{"compound": "intermetallic Au3Ag", "space_group": "Pmm2", "method": "HISS", "mean atomic volume [Å³/atom]": 18}
{"compound": "AsSbZn", "space_group": "P3m1", "system": "-1.5% (0001) biaxial strain", "method": "optPBE-vdW", "mean atomic volume [Å³/atom]": 23}
{"compound": "GeIr2SiZr", "space_group": "I4mm", "method": "PET-OMat-S (machine-learned potential)", "mean atomic volume [Å³/atom]": 16}
{"compound": "rutile VO2", "space_group": "P42/mnm", "system": "-2.25% uniaxial strain along [110]", "method": "MACE-MPA-0 (machine-learned potential)", "mean atomic volume [Å³/atom]": 10, "experimental value": "unstrained VO2 (P42/mnm): volume = 9.77 Å³/atom (diffraction)"}
{"compound": "Ga2Se2Te", "space_group": "I41md", "system": "-1% (100) biaxial strain", "method": "MS2", "mean atomic volume [Å³/atom]": 29, "experimental value": "unstrained Ga2Se2Te (I41md): volume = 28.26 Å³/atom (diffraction)"}
{"compound": "americium diiodide", "space_group": "P21/c", "method": "r²SCAN", "mean atomic volume [Å³/atom]": 41, "experimental value": "volume = 41.68 Å³/atom (diffraction)"}
{"compound": "intermetallic HfTa", "space_group": "Pm-3m", "system": "-1.5% (001) biaxial strain", "method": "HSE", "mean atomic volume [Å³/atom]": 20}
{"compound": "strontium scandium indium oxide Sr2ScIn3O8", "space_group": "R-3m", "method": "r2SCAN+rVV10", "mean atomic volume [Å³/atom]": 15}
{"compound": "C18H10F6", "space_group": "P-1", "method": "DFT-LDA", "mean atomic volume [Å³/atom]": 9, "experimental value": "volume = 10.45 Å³/atom (183 K, diffraction)"}
{"compound": "Li7Cu", "space_group": "C2/m", "method": "r²SCAN", "mean atomic volume [Å³/atom]": 18}
{"compound": "lead tin zinc selenide Pb5SnZnSe7", "space_group": "R3m", "system": "under an applied pressure of 6 GPa", "method": "GGA-PBEsol", "mean atomic volume [Å³/atom]": 24}
{"compound": "ordered In1.5Al0.5O3", "space_group": "R3", "system": "under an applied pressure of 9 GPa", "method": "GGA-PBEsol", "mean atomic volume [Å³/atom]": 11}